First-principles data

At the rev-vdW-DF2 level, brownmillerite Sr2Co2O5 [Ima2] shows a site-resolved spin magnetic moment of Co of 2.44 μB and a site-resolved spin magnetic moment of O of 0.35 μB. Experimentally, it has an ordered moment of 3.12 μB (for Co, give or take 0.13, the larger of two, on the octahedral site, at 10 K, by neutron diffraction, on a powder).
According to DFT (r2SCAN), CoB [Pnma] has a site-resolved spin magnetic moment of Co of 0.00 μB.
At the r2SCAN0 level, CoF2 [P4_2/mnm] shows a site-resolved spin magnetic moment of Co of 2.67 μB. Experiment gives CoF2 (P42/mnm) an ordered moment of 2.57 μB (for Co, at a low temperature).
At the AM05 level, linnaeite (Co3S4) shows a site-resolved spin magnetic moment of Co of 0.00 μB.
At the rVV10 level, Co2SiO4 [Pnma] shows a site-resolved spin magnetic moment of Co of 2.44 μB. Experiment gives it an ordered moment of 3.37 μB (olivine, single crystal, for Co, 2.5 K, Co2 site (x,1/4,z), total moment, single-crystal neutron diffraction).
At the HSEsol level, cubic Laves phase TaCo2 shows a site-resolved spin magnetic moment of Co of 1.88 μB.
According to vdW-DF2, CoTiO3 [R-3] has a site-resolved spin magnetic moment of Co of 2.44 μB. In the lab, it shows an ordered moment of 3.08 μB (for Co, at 1.5 K, by neutron diffraction, on a powder).
At the BEEF-vdW level, rock-salt CoO [Fm-3m] shows a site-resolved spin magnetic moment of Co of 2.42 μB. Measurements on it find an ordered moment of 3.8 μB (for Co, bulk).
According to rev-vdW-DF2, Heusler Co2MnGe has a site-resolved spin magnetic moment of Co of 1.02 μB and a site-resolved spin magnetic moment of Mn of 2.95 μB. In experiments on it, the ordered moment is 0.93 μB (for Co, XMCD) and the ordered moment is 3.25 μB (for Mn, XMCD).
According to vdW-DF-cx, α-CoI2 [P-3m1] has a site-resolved spin magnetic moment of Co of 0.92 μB.
At the optB88-vdW level, Co2FeGa [Fm-3m] shows a site-resolved spin magnetic moment of Co of 1.21 μB and a site-resolved spin magnetic moment of Fe of 2.76 μB.
According to AM05, Co3Sn2S2 [R-3m] has a site-resolved spin magnetic moment of Co of 0.31 μB. Experiment gives it an ordered moment of 0.33 μB (rhombohedral shandite, single crystal, for Co, 10 K, SQUID hysteresis loop).
At the DFT (PBE) level, trirutile CoSb2O6 shows a site-resolved spin magnetic moment of Co of 2.49 μB. Experiment gives it an ordered moment of 3.3 μB (for Co, give or take 0.2, extrapolated to 0 K, by neutron diffraction).
According to r2SCAN with its own U and V, stannite Cu2CoSnS4 (based on the r2SCAN crystal structure) has a site-resolved spin magnetic moment of Co of 2.58 μB.
At the PBE+U level, cochromite (CoCr2O4) shows a site-resolved spin magnetic moment of Co of 2.45 μB and a site-resolved spin magnetic moment of Cr of 2.47 μB.
According to r2SCAN+U, CoFe2O4 [Imma] has a site-resolved spin magnetic moment of Co of 2.56 μB and a site-resolved spin magnetic moment of Fe of 3.96 μB.